{"formula": "Ir2B3", "sg": "C2/m", "case": "(100) surface, 10.5 Å film", "xc": "PBE", "E_vac − EF [eV]": 5.31}
{"formula": "TiC", "case": "(001) slab, approximately 13 Å thick", "xc": "PBEsol", "E_vac − EF [eV]": 4.60}
{"formula": "Zr₂SiGe", "sg": "Pmn2₁, #31", "case": "(0 1 0)-oriented surface, slab thickness = 7.0 Å", "xc": "PBEsol", "E_vac − EF [eV]": 2.80}
{"formula": "In", "sg": "I4/mmm, #139", "case": "(0 0 1)-oriented surface, slab thickness = 9.1 Å", "experimental value": "In (I4/mmm): work function = 4.12 eV", "xc": "PW91", "E_vac − EF [eV]": 3.93}